DFT results

| crystal | symmetry | system | lab value | theory | remark | result |
|---|---|---|---|---|---|---|
| SnGeSiS₆ | P2, no. 3 | - | - | HSE06@PBE | - | calculated direct band gap 2.110 eV |
| ordered AgAlSe₀.₅S₁.₅ | C2, no. 5 | (001) plane strained biaxially by +3%, remaining dimensions unchanged | - | MACE-MPA-0 (machine-learned potential) | - | strain-induced change in total energy 14.94 meV atom⁻¹; mean in-plane stress σ_∥ (positive = tensile) 3.350 GPa |
| InAl₂P₃ | P3m1, no. 156 | in the unit cell of InAl₂As₃ | - | LDA | - | bulk modulus 50 GPa |
| Li₄Ag₂Mn₂O₇ | C2, no. 5 | - | - | PBE+U | - | unit-cell parameter a 10.33 Å; cell length b 6.160 Å; lattice constant c 5.312 Å; β (conventional cell) 109.1 degrees |
| GaBi (gallium bismuthide) | P4/nmm, no. 129 | - | - | PBE | - | mean atomic volume 27 Å³ per atom |
| HfZr₂SnS₈ | Cm, no. 8 | - | - | r²SCAN+D3(BJ) | - | unit-cell parameter a 13.33 Å; cell length b 3.650 Å; lattice constant c 12.71 Å; density ρ 4.476 g cm⁻³; mean nearest-neighbour (NN) spacing 2.542 Å; β (conventional cell) 118.0 degrees |
| Tm₂Fe₂CoPb₅ | Ibam, no. 72 | - | - | PBE | - | mean atomic volume 23 Å³ per atom |
| ScTiN2 | Pmmn | -2% uniaxial strain along [010] | - | PBE | - | unit-cell parameter a 3.092 Å; cell length b 4.294 Å; lattice constant c 6.222 Å; density ρ 4.857 g cm⁻³; mean nearest-neighbour (NN) spacing 2.142 Å; shortest Sc–neighbor distance in the first coordination shell 2.148 Å |
| RuIr | R-3m, no. 166 | +3.6% [0001]/[1-100] shear strain | - | vdW-DF | - | calculated energy band gap 0.0 eV |
| ordered ReS₁.₅Te₀.₅ | P3m1, no. 156 | - | - | r²SCAN | doubtful: it includes the strain energy of another functional's geometry | enthalpy of formation -0.2 eV per atom |
| MnFe₂Si | Fm-3m, no. 225 | +1.2% axial strain in the [111] direction | - | PBEsol | - | electronic DOS in a window of about ±0.2 eV centered on the Fermi energy 0.996 states/eV per atom; average electron speed at the Fermi level 1.324 10⁵ m/s; degree of spin polarisation around E_F 97.97 %; largest atomic spin magnetic moment 2.413 μB; strain-induced change in total energy 2.059 meV atom⁻¹; uniaxial stress σ (positive in tension) 5.080 GPa |
| ordered Sr₀.₅Ca₀.₅HfO₃ | P4/mmm, no. 123 | external pressure of 3 GPa | - | LDA | - | calculated energy band gap 3.6 eV |
| ordered W₀.₅Mo₀.₅N | P3m1, no. 156 | - | - | r²SCAN | - | electronic DOS in a window of about ±0.2 eV centered on the Fermi energy 0.625 states/eV per atom |
| GaAlO3 | R3c | +0.8% uniaxial strain along [0001] | GaAlO3 (alloy, R-3c): band gap 6.45 eV (film, XPS energy-loss onset) | PBEsol | - | calculated direct band gap 3.918 eV |
| SnSiGe2 | P-4m2 | - | - | r²SCAN | - | mean atomic volume 25 Å³ per atom |
| Mn₂CrVO₆ | P2₁/m, no. 11 | - | - | PBE+U | - | unit-cell parameter a 5.184 Å; cell length b 7.492 Å; lattice constant c 5.335 Å; β (conventional cell) 90.50 degrees |
| MnSnTa₂O₈ | C2/m, no. 12 | ferromagnetic order | - | vdW-DF-cx | - | largest atomic spin magnetic moment 4.497 μB |
| RuMnS₄ | Cmmm, no. 65 | - | - | PBE | not the ground state | net magnetic moment μ 0.4 μ_B/atom |
| SnSe₂ (tin diselenide) | - | sheet, biaxial in-plane strain ε = +6% | - | PBE | - | hole eff. mass (directional harmonic avg.) 1.789 m0; strain-induced change in total energy 62.06 meV atom⁻¹; mean normal membrane stress (tension positive) 3.277 N/m |
| wurtzite InAs | P63mc | - | InAs (F-43m): volume 27.79 Å³/atom (diffraction) | GFN1-xTB (tight binding) | - | mean atomic volume 28 Å³ per atom |
| Ni₃B₂MnO₈ | Pmc2₁, no. 26 | - | - | PBE+U | - | largest atomic spin magnetic moment 3.480 μB |
| 14H-silicon carbide | - | biaxially strained by +1.5% in the (10-10) plane | unstrained SiC (phase not stated): electron mass 0.6 m_e | PBE+D3 | - | electron effective mass 0.47 m0 |
| BiSb₃Te₆ | - | sheet, biaxial in-plane strain ε = +1% | - | PBE | - | mean nearest-neighbour (NN) spacing 3.046 Å; vertical distance between the top and bottom atoms 7.394 Å; shortest Bi–neighbor distance in the first coordination shell 3.097 Å; largest Bi–ligand distance in the first coordination shell 3.244 Å |
| ordered Ga₀.₅Al₀.₅P | P3m1, no. 156 | - | - | PBEsol | - | static dielectric constant ε_0 12 |